Simulation summary

r²SCAN + SOC run on Ba3Ga2Sb4 (C2/m) (remark: The undoped crystal's own electrons and holes change the coefficient by 10 μV/K or more up to 10²⁰ per cm³ at 300 K, up to 10²¹ at 600 K and up to 10²¹ at 900 K, and the second set's often at heavier doping and lower temperature too. Those values, of which some even have their sign reversed, hang on the overlap, and on giving electrons and holes the same relaxation time. r2SCAN can close a real gap. HSE06 gives these bands no gap) finished: intrinsic Seebeck coefficient at room temperature = -7 μV K⁻¹, intrinsic Seebeck coefficient at 600 K = 0 μV K⁻¹, intrinsic Seebeck coefficient at 900 K = 2 μV K⁻¹
r2SCAN meta-GGA run on SrHfSi2O7 (C2) (remark: signs depend on the cell's orientation) finished: Pockels coefficient r41 = 2.07 pm/V, Pockels coefficient r43 = -1.59 pm/V, Pockels coefficient r32 = -1.33 pm/V, Pockels coefficient r22 = 0.93 pm/V, Pockels coefficient r52 = 0.79 pm/V, Pockels coefficient r63 = 0.61 pm/V
r²SCAN+rVV10 run on La2OTe2 (Ibam), T = 600 K finished: intragrain lattice thermal conductivity along a for a grain size of 100 nm = 0.82 W/(m·K), κL along b in a single 100 nm grain = 0.76 W/(m·K), κL ∥ c (within one 100 nm grain) = 1.5 W/(m·K)
r²SCAN+rVV10 run on tetragonal CsAuCl3 perovskite finished: cv at 298 K = 0.273 kJ/(kg K)
r²SCAN+U run on Cr3O4 (I4_1/amd), T = 300 K finished: intragrain lattice thermal conductivity along a for a grain size of 100 nm = 9.3 W/(m·K), κL along b in a single 100 nm grain = 9.3 W/(m·K), κL ∥ c (within one 100 nm grain) = 5.8 W/(m·K)
r²SCAN + SOC run on Ag2HgSiSe4 (I-42m), valence-band holes (remark: The undoped crystal's own electrons and holes change the coefficient by 10 μV/K or more up to 10¹⁹ per cm³ at 600 K and up to 10²⁰ at 900 K, and the second set's often at heavier doping and lower temperature too. Those values, of which some even have their sign reversed, hang on the gap, and on giving electrons and holes the same relaxation time. r2SCAN usually makes a gap too narrow. HSE06 gives these bands a gap of 0.94 eV) finished: Seebeck coefficient α for a doping density of 1e+18/cm³ at room temperature = 583 μV K⁻¹, Seebeck coefficient α for a doping density of 1e+19/cm³ at room temperature = 386 μV K⁻¹, Seebeck coefficient α for a doping density of 1e+20/cm³ at room temperature = 193 μV K⁻¹, Seebeck coefficient α for a doping density of 1e+21/cm³ at room temperature = 64 μV K⁻¹
HSE06 + SOC run on KSrNb2O6F (Immm), valence-band holes finished: Seebeck coefficient α for a doping density of 1e+18/cm³ at room temperature = 590 μV K⁻¹, Seebeck coefficient α for a doping density of 1e+19/cm³ at room temperature = 392 μV K⁻¹, Seebeck coefficient α for a doping density of 1e+20/cm³ at room temperature = 201 μV K⁻¹, Seebeck coefficient α for a doping density of 1e+21/cm³ at room temperature = 52 μV K⁻¹
r²SCAN + SOC run on YAlS3 (Pnma), CB electrons finished: peak relaxation-time-normalized power factor at room temperature = 19 ×10¹⁰ W/(m K² s), peak relaxation-time-normalized power factor at 600 K = 45 ×10¹⁰ W/(m K² s), peak relaxation-time-normalized power factor at 900 K = 58 ×10¹⁰ W/(m K² s)
r²SCAN+U run on Ba4FeTaO8 (Cmmm), T = 300 K finished: cubic anharmonic force as a percentage of the harmonic force at classical thermal displacements = 15, percent 4-phonon contribution to τ⁻¹ of heat-carrying phonons = 6, coherence contribution to lattice thermal conductivity in percent = 8
r2SCAN meta-GGA run on SrCu2O2 (I41/amd) finished: Tr(ε∞)/3 = 5.60, average total dielectric constant (electronic + ionic) = 13.8, average polar optical phonon (POP) energy = 30 meV, average phonon energy ⟨ħω⟩ = 31 meV
r²SCAN + SOC run on SiAsTe3 (R-3) (remark: The undoped crystal's own electrons and holes change the coefficient by 10 μV/K or more up to 10¹⁸ per cm³ at 600 K and up to 10¹⁹ at 900 K, and the second set's often at heavier doping and lower temperature too. Those values hang on the gap, and on giving electrons and holes the same relaxation time. r2SCAN usually makes a gap too narrow. HSE06 gives these bands a gap of 0.89 eV) finished: S_undoped(600 K) with DOS scattering = -511 μV K⁻¹, S_undoped(900 K) with DOS scattering = -274 μV K⁻¹
r2SCAN meta-GGA run on Zr3O3N2 (Cmc2_1) finished: frequency of the highest polar LO mode = 863 cm-1
r2SCAN meta-GGA run on BaSi2B2O8 (Pnma), T = 300 K finished: 50% thermal conductivity accumulation frequency at 100 nm grain size = 77 cm-1, 90% thermal conductivity accumulation frequency at 100 nm grain size = 428 cm-1
r2SCAN meta-GGA run on MnFeSi (P-62m) finished: Mn phonon band center = 192 cm-1, Fe phonon band center = 225 cm-1, Si phonon band center = 332 cm-1
r2SCAN meta-GGA run on Cr2VS4 (Cm), T = 300 K finished: Λ_median of heat-carrying phonons = 56 nm, v_median of heat-carrying phonons = 3.4 km s⁻¹, median phonon lifetime (heat-carrying modes) = 15 ps
r²SCAN+U+rVV10 run on C6H12K2MnN8O16 (P-1) (remark: without LO-TO splitting) finished: highest Γ-point phonon frequency = 3742 cm-1
r2SCAN meta-GGA run on RhHf2N2 (I4/mmm) finished: Drude plasma energy = 5.3 eV, rms Fermi velocity √⟨v_F²⟩ = 0.71 ×10⁶ m/s, total DOS at the Fermi level (both spins) = 0.26 per eV per atom, EPC constant λ = 0.35, transport EPC parameter = 0.46, median phonon energy weighted by α_tr²F(ω)/ω = 18 meV
r2SCAN meta-GGA run on NaErO2 (R-3m), T = 300 K finished: cubic anharmonic force as a percentage of the harmonic force at classical thermal displacements = 18, percent 4-phonon contribution to τ⁻¹ of heat-carrying phonons = 9, coherence contribution to lattice thermal conductivity in percent = 2
HSE06 + SOC run on beta-ZrSi (Cmcm) finished: undoped thermopower at room temperature with ∇T along c = -9 μV K⁻¹, undoped thermopower at 600 K with ∇T along c = -17 μV K⁻¹, undoped thermopower at 900 K with ∇T along c = -24 μV K⁻¹
r²SCAN+U run on Cs2NaVF6 (C2/m) finished: total magnetic moment per atom = 0.20 Bohr magnetons per atom
r²SCAN + SOC run on BiO2 (C2/c), CB electrons finished: Seebeck coefficient α for a doping density of 1e+18/cm³ at room temperature = -534 μV K⁻¹, Seebeck coefficient α for a doping density of 1e+19/cm³ at room temperature = -338 μV K⁻¹, Seebeck coefficient α for a doping density of 1e+20/cm³ at room temperature = -156 μV K⁻¹, Seebeck coefficient α for a doping density of 1e+21/cm³ at room temperature = -38 μV K⁻¹
r2SCAN meta-GGA run on ZnO (R3m) finished: cell volume per atom = 11.8 Å3/atom; vs expt.: ZnO (P63mc): volume = 11.90 Å³/atom (298 K, diffraction)
r2SCAN meta-GGA run on Ce3FeInS7 (P6_3), T = 300 K finished: intragrain lattice thermal conductivity along a for a grain size of 100 nm = 0.60 W/(m·K), κL along b in a single 100 nm grain = 0.60 W/(m·K), κL ∥ c (within one 100 nm grain) = 1.0 W/(m·K)
r²SCAN + SOC run on LuBiO4 (P2/c) (remark: The undoped crystal's own electrons and holes change the coefficient by 10 μV/K or more up to 10¹⁹ per cm³ at 900 K, and the second set's often at heavier doping and lower temperature too. Those values, of which some even have their sign reversed, hang on the gap, and on giving electrons and holes the same relaxation time. r2SCAN usually makes a gap too narrow. HSE06 gives these bands a gap of 2.06 eV) finished: carrier concentration n = p in the undoped material at 600 K = 1.5e+16 cm⁻³, carrier concentration n = p in the undoped material at 900 K = 6e+17 cm⁻³
r²SCAN+rVV10 run on Sr4Te3Se (P2/c), at 300 K finished: Λ_median of heat-carrying phonons = 34 nm, v_median of heat-carrying phonons = 1.8 km s⁻¹, median phonon lifetime (heat-carrying modes) = 17 ps
r²SCAN+rVV10 run on Zr(HPO3)2 (P-3) finished: √⟨u_c²⟩ of O at 298 K = 0.178 angstrom, rms vibrational amplitude of oxygen in a direction perpendicular to c at 298 K = 0.122 angstrom
r2SCAN meta-GGA run on Sr2Fe2OSe2F2 (I4/mmm) finished: highest phonon frequency ω_max = 477 cm-1, average phonon wavenumber = 188 cm-1, Debye temperature ΘD based on the mean phonon frequency ⟨ω⟩ = 360 K, largest phonon band gap = 6 cm-1, ZPVE = 34.9 meV per atom, cv at 298 K = 0.415 kJ/(kg K)
r²SCAN+rVV10 run on SbBrO2F6 (P2/c) finished: Sb phonon band center = 242 cm-1, Br phonon band center = 220 cm-1, O phonon band center = 399 cm-1, F phonon band center = 308 cm-1
r2SCAN meta-GGA run on Ba5(BO3)3Br (C2221) finished: static dielectric constant = 12.0
r²SCAN+rVV10 run on AgBi5Se8 (F-43m), at 300 K finished: ω at 50% κph accumulation = 18 cm-1, ω at 90% κph accumulation = 72 cm-1
r²SCAN and r²SCAN+rVV10 run on Ba3Te2S (P-3m1) finished: ε∞ = 5.15, ionic permittivity = 6.84, refractive index (RI) = 2.27, Δn = 0.008, below-bandgap Fresnel reflectance = 0.151, electronic polarizability αe = 32.7 Å³ per formula unit
r2SCAN meta-GGA run on SrTe3O8 (P4_2/m) finished: cv at 298 K = 0.384 kJ/(kg K)